MnSO3·3H2O (P212121): calculated and measured properties

Volume. In the lab it is 9.38 Å³/atom (295 K, diffraction). Calculations give 9.07 Å³/atom with r²SCAN+U+rVV10.